Calculated properties

- TaW₃S₄Se₄ [Imm2, No. 44]: HISS calculated band gap Eg 0.00 eV
- Ag2CdSnTeS2Se [Cm]: HSE06 hybrid DFT shortest S–neighbor distance in the first coordination shell 2.439 Å, longest S–neighbour distance in the first coordination sphere 2.604 Å
- V2Ni3 [Cmcm]: GGA-PBEsol mean atomic volume 11.3 Å³/atom
- C₆H₈P₈S₈ [C2/m, No. 12], at 3 GPa: r2SCAN+D3(BJ) mean density of states in a window of roughly ±0.4 eV centred on EF 0.163 states/eV per atom
- Ca₆SnSiO₂ [P4/mmm, No. 123]: r2SCANh calculated band gap Eg 0.56 eV
- tungsten carbide (WC) [P6₃/mmc, No. 194]: GGA-PBEsol bulk elastic modulus 401 GPa; vs experiment: WC (P-6m2): bulk modulus = 384 GPa (multi-anvil XRD equation of state)
- LuMoN₃ [Ama2, No. 40]: DD-r2SCANH calculated min. direct gap 2.470 eV, median energy of optical excitations 6.058 eV
- niobium monoselenide (NbSe) [P6₃/mmc, No. 194], on the lattice of NbS: r2SCAN meta-GGA avg. NN distance rNN 2.522 Å, ⟨dNN⟩ (Se site, 6-fold coordination) 2.522 Å